Computed values

r2SCAN predicts that ScZn₂SbO₆ (R3) has a formation energy of -2.23 eV/atom.
LDA gives CdPI (Cmcm) a density of states within about 0.2 eV of the Fermi level of 0.173 states/eV per atom.
revTPSS gives beta-Nb₂C (P3̄1m) a density of states within about 0.2 eV of the Fermi level of 0.433 states/eV per atom.
MACE-MPA-0+D3(BJ) (machine-learned potential) predicts that SrLaPSe (R3m) (remark: without LO-TO splitting) has a highest zone-center phonon of 226 cm-1.
r2SCAN gives the barium platinum cobalt antimonide Ba₂PtCoSb₂ (P6̄m2) a density of states within about 0.2 eV of the Fermi level of 0.617 states/eV per atom, a spin polarisation near the Fermi level of -68.87 % and a largest spin moment on one atom of 2.133 μB.
PET-OMAD-S+D3(BJ) (machine-learned potential) predicts that Hg₂SnSiP₄ (I4̄) has a lowest optical phonon at the zone centre (negative if imaginary) of 36.11 cm⁻¹.
HSE06 predicts that Ni4CoAl5 (P4/mmm) has a density of states within about 0.2 eV of the Fermi level of 0.285 states/eV per atom, a shear modulus (Hill average) of 73.11 GPa, a Young's modulus (Hill average) of 192.8 GPa, an elastic constant C11 of 236.8 GPa, an elastic constant C12 of 133.7 GPa and an elastic constant C13 of 163.6 GPa.
LDA gives the Ru-Co-Ni-Al compound RuCoNiAl₃ (P3̄m1) (ordered, space group P3̄m1, 100% unlike pairs) a density of states within about 0.4 eV of the Fermi level of 0.434 states/eV per atom.
r2SCAN+rVV10 predicts that the Mn-Fe-Pt compound Mn₂FePt₉ (P3̄m1) has a magnetic moment of 1.17 μB/atom.
rev-vdW-DF2 predicts that the cadmium selenide CdSe (P6₃/mmc) (initially C2/m) has an elastic constant C44 of 14.79 GPa, an energy relative to the NiAs type structure of -12.12 meV/atom and a Poisson's ratio (Hill average) of 0.386. Measurements on CdSe (P63mc) find a Poisson's ratio of 0.37.
MACE-MPA-0 (machine-learned potential) predicts that Sc₂SbSe (R3̄m) (under biaxial strain of -1.2% in the (112̄0) plane) has an energy relative to the unstrained cell of 2.663 meV/atom and a mean in-plane stress, positive in tension of -1.583 GPa.
PET-OMat-S (machine-learned potential) predicts that the Ta-Pd compound TaPd₈ (I4/mmm) has a volume of 15.4 Å³/atom.
r2SCAN gives In₃Ga₅P₅As₃ (Pmm2) (remark: doubtful) a refractive index at 193 nm of 1.552.
HSE06 gives HfTiO4 (I-4m2) a density of 6.399 g/cm³, a mean distance to the nearest neighbour of 1.974 Å and a lattice constant a of 3.871 Å. In the lab, HfTiO4 (Pbcn) shows a density of 7.21 g/cm³.
DD-RSH-CAM predicts that CSe₂ (P4₂/mnm) (P = 3 GPa) has a calculated band gap of 2.60 eV.
PBEsol predicts that Pb3Ge7 (I-4m2) (on the lattice of Sn3Ge7) has a density of states within about 0.2 eV of the Fermi level of 0.200 states/eV per atom.
MEAM (force field) gives Co8Pt (I4/mmm) (+0.5% uniaxial strain along [110]) an energy relative to the unstrained cell of 0.154 meV/atom and a uniaxial stress, positive in tension of 0.820 GPa.
PBEsol+D3(BJ) gives InGa2AlP4 (P-42m) a calculated band gap of 1.33 eV.
PBEsol gives the V-Rh compound V₇Rh₆ (R3̄m) a formation energy of -0.18 eV/atom.
PET-OMAD-S (machine-learned potential) predicts that Hf₇AlC₂N₂ (Pmm2) (under biaxial strain of +1.5% in the (001) plane) has a volume of 15.4 Å³/atom.
PBEsol gives AuGaTeSe (P4mm) a volume of 21.7 Å³/atom.
r2SCAN predicts that ZrScTi2Ni8Ga4 (I4/mmm) has a density of 7.784 g/cm³, a mean distance to the nearest neighbour of 2.540 Å, a lattice constant a of 5.906 Å, a lattice constant c of 11.99 Å and a mean distance from the Ga site to its first shell of neighbours of 2.680 Å.
mBEEF predicts that the Au-In-Sn compound Au₈InSn₂ (C2/m) has a density of states within about 0.4 eV of the Fermi level of 0.319 states/eV per atom.
rVV10 predicts that Hf₃Nb₂Se₉Te (P3m1) has a formation energy of -1.02 eV/atom.
MS-B86bl gives LaYCN₂O₂ (P3m1) (remark: doubtful: the cell isn't fully relaxed) a hole mass (harmonic mean over directions) of 2.380 m_e.
MACE-MPA-0 (machine-learned potential) predicts that high quartz (SiO₂) (+1.2% axial strain in the [0001] direction) has an energy relative to the unstrained cell of 0.672 meV/atom and a uniaxial stress, positive in tension of 1.308 GPa.
PET-OMat-S (machine-learned potential) predicts that BaSrPBr (R3m) (remark: without LO-TO splitting) has a highest zone-center phonon of 220 cm-1.
WC predicts that the Fe-Ni-Pb compound Fe₂Ni₉Pb (P4/mmm) has a density of states within about 0.4 eV of the Fermi level of 0.832 states/eV per atom, a spin polarisation near the Fermi level of -42.60 % and a largest spin moment on one atom of 2.887 μB.
HSEsol gives the titanium tin sulfide TiSn₂S₆ (P3̄1m) (at the lattice parameters of HfSn₂S₆) a calculated smallest direct gap of 1.037 eV.
B3PW91 predicts that the lanthanum molybdenum oxide La₂MoO₆ (I4̄2m) has a calculated smallest direct gap of 5.356 eV. When La2MoO6 (I-42m) is measured, the band gap is 3.65 eV (powder, absorption edge from reflection spectrum).
PET-OMat-S (machine-learned potential) gives the nickel tungsten oxide NiWO₄ (P2/c) (+4.5% uniaxial deformation along [010], cell otherwise fixed) an energy relative to the unstrained cell of 15.50 meV/atom and a uniaxial stress, positive in tension of 9.315 GPa.
LDA gives As₂TeSeBr₂ (Pm) (ordered, space group Pm, 62% unlike pairs) (remark: doubtful: it includes the strain energy of another functional's geometry) an energy relative to the Pm order with 46% unlike pairs of 148.3 meV/atom.